Simulation summary

Q: What does DFT-r2SCAN give for Al2Te5 (No. 36)?
A: The r²SCAN energy gap without spin-orbit interaction is 1.35 eV.

Task: estimate the DFT-r2SCAN result for C13H9N5O2 (No. 2).
Answer: r²SCAN energy gap without spin-orbit interaction 2.21 eV

Task: estimate the DFT-r2SCAN result for Ti3O3N2 (No. 8).
Answer: r²SCAN energy gap without spin-orbit interaction 2.07 eV

Task: estimate the DFT-r2SCAN result for Bi2Se2ICl (No. 156).
Answer: r²SCAN energy gap without spin-orbit interaction 1.29 eV

Q: What does DFT-r2SCAN give for TiFeRuGe (No. 216)?
A: The r²SCAN energy gap without spin-orbit interaction is 0.40 eV.

Task: estimate the DFT-r2SCAN result for C14H8N2O4 (No. 7).
Answer: r²SCAN energy gap without spin-orbit interaction 2.19 eV

Task: estimate the DFT-r2SCAN result for NaSeO2Cl (P21/m).
Answer: r²SCAN energy gap without spin-orbit interaction 2.69 eV

Task: estimate the DFT-r2SCAN result for Ba2TeSe2 (I4/mmm).
Answer: r²SCAN energy gap without spin-orbit interaction 1.54 eV

Q: What does DFT-r2SCAN give for CdH2Cl2 (C2/m)?
A: The r²SCAN energy gap without spin-orbit interaction is 4.74 eV.

Task: estimate the DFT-r2SCAN result for YInO3 (No. 62).
Answer: r²SCAN energy gap without spin-orbit interaction 3.43 eV
In the lab, YInO3 (P63cm) shows a band gap of 3.8 eV (powder, diffuse reflectance edge).

Task: estimate the DFT-r2SCAN result for AgCN (R3m).
Answer: r²SCAN energy gap without spin-orbit interaction 3.14 eV

Task: estimate the DFT-r2SCAN result for CsSr2TaO5 (No. 71).
Answer: r²SCAN energy gap without spin-orbit interaction 3.93 eV

Q: What does DFT-r2SCAN give for LuPaO4 (No. 123)?
A: The r²SCAN energy gap without spin-orbit interaction is 2.55 eV.

Task: estimate the DFT-r2SCAN result for BaLaAgS3 (No. 62).
Answer: r²SCAN energy gap without spin-orbit interaction 1.88 eV

Task: estimate the DFT-r2SCAN result for C24H32Cl2N8O2Pt (No. 2).
Answer: r²SCAN energy gap without spin-orbit interaction 2.56 eV

Task: estimate the DFT-r2SCAN result for K5BrO6 (No. 12).
Answer: r²SCAN energy gap without spin-orbit interaction 1.28 eV

Task: estimate the DFT-r2SCAN result for C5H11Cl2O3V (No. 2).
Answer: r²SCAN energy gap without spin-orbit interaction 2.31 eV

Task: estimate the DFT-r2SCAN result for AuInGeSe3 (Cmcm).
Answer: r²SCAN energy gap without spin-orbit interaction 0.60 eV

Q: What does DFT-r2SCAN give for NaMoO3(IO3) (No. 4)?
A: The r²SCAN energy gap without spin-orbit interaction is 2.72 eV.

Q: What does DFT-r2SCAN give for NaIBr4 (No. 15)?
A: The r²SCAN energy gap without spin-orbit interaction is 2.01 eV.

Q: What does DFT-r2SCAN give for C10H6N2O4Se2 (No. 14)?
A: The r²SCAN energy gap without spin-orbit interaction is 1.15 eV.

Q: What does DFT-r2SCAN give for Tl6Br5F (No. 12)?
A: The r²SCAN energy gap without spin-orbit interaction is 2.12 eV.

Q: What does DFT-r2SCAN give for Rb5TlF6 (No. 12)?
A: The r²SCAN energy gap without spin-orbit interaction is 5.29 eV.

Q: What does DFT-r2SCAN give for C24H30Cl4N4O2 (No. 2)?
A: The r²SCAN energy gap without spin-orbit interaction is 2.83 eV.

Task: estimate the DFT-r2SCAN result for zavaritskite (BiOF) (P4/nmm).
Answer: r²SCAN energy gap without spin-orbit interaction 3.77 eV
Experiment gives it a band gap of 3.64 eV (optical gap).

Task: estimate the DFT-r2SCAN result for TlIn5Br6 (No. 12).
Answer: r²SCAN energy gap without spin-orbit interaction 1.39 eV

Task: estimate the DFT-r2SCAN result for Rb2CdP2Se6 (P21/c).
Answer: r²SCAN energy gap without spin-orbit interaction 2.26 eV
As measured, Rb2CdP2Se6 (P21/c) has a band gap of 2.58 eV (monoclinic).

Q: What does DFT-r2SCAN give for HfTiO4 (No. 88)?
A: The r²SCAN energy gap without spin-orbit interaction is 3.70 eV.
Experiment gives HfTiO4 (orthorhombic, Pbcn) an optical gap of 3.42 eV (film, annealed, indirect allowed transition, XPS Hf:Ti 0.38:0.62, optical absorption).

Task: estimate the DFT-r2SCAN result for KZn(HSO4)(SO4)·2H2O (P1).
Answer: r²SCAN energy gap without spin-orbit interaction 5.70 eV

Task: estimate the DFT-r2SCAN result for Ba2CaC6O6N6 (No. 148).
Answer: r²SCAN energy gap without spin-orbit interaction 5.08 eV

Task: estimate the DFT-r2SCAN result for C16H17NO4SZn (P21).
Answer: r²SCAN energy gap without spin-orbit interaction 2.52 eV

Task: estimate the DFT-r2SCAN result for Mg6ZrO8 (No. 225).
Answer: r²SCAN energy gap without spin-orbit interaction 5.31 eV